Computed values

* Li2CdSnS4 (Pmn21): r2SCAN+rVV10 computed minimum direct band gap 2.46 eV; vs lab value: band gap = 3.26 eV (powder, diffuse reflectance)
* Ti2Pr2O5S2 (I4/mmm, #139): HSE06 (remark: 4f levels left out) computed minimum direct band gap 2.06 eV, bandgap calculated with spin–orbit coupling (SOC) 1.98 eV
* perovskite strontium germanate: HSE06 computed minimum direct band gap 2.73 eV, bandgap calculated with spin–orbit coupling (SOC) 2.01 eV; vs lab value: smallest direct gap = 3.5 eV (cubic perovskite), band gap = 2.8 eV (cubic perovskite)
* CsRbSe (P4/nmm): HSE06 computed minimum direct band gap 2.78 eV
* V2Li6O7 (C2/c, #15): HSE06 computed minimum direct band gap 2.57 eV
* wurtzite-derived orthorhombic zinc tin nitride (Pna21, #33): HSE06 computed minimum direct band gap 1.33 eV
* gallium ferrite (R-3, #148): HSE06 computed minimum direct band gap 3.48 eV, theoretical density 5.82 g/cm3, signed distance to the hull of all other phases (positive above) 44 meV per atom; vs lab value: FeGaO3 (Pna21): density = 5330 kg/m³; FeGaO3 (rhombohedral, R3c): band gap = 2.26 eV (film, nanostructure, UV-vis absorption)
* tricadmium silicate (P4/nmm, #129): HSE06 computed minimum direct band gap 2.52 eV, bandgap calculated with spin–orbit coupling (SOC) 2.51 eV